## Li₂O₇W₂ [No. 2], biaxial ε_∥ = -2%, (001) plane
HSE06@PBE results
calculated band gap: 5.36 eV
experiment: unstrained Li2O7W2 (P-1): optical gap 4.03 eV (powder, absorption onset in UV-Vis diffuse reflectance)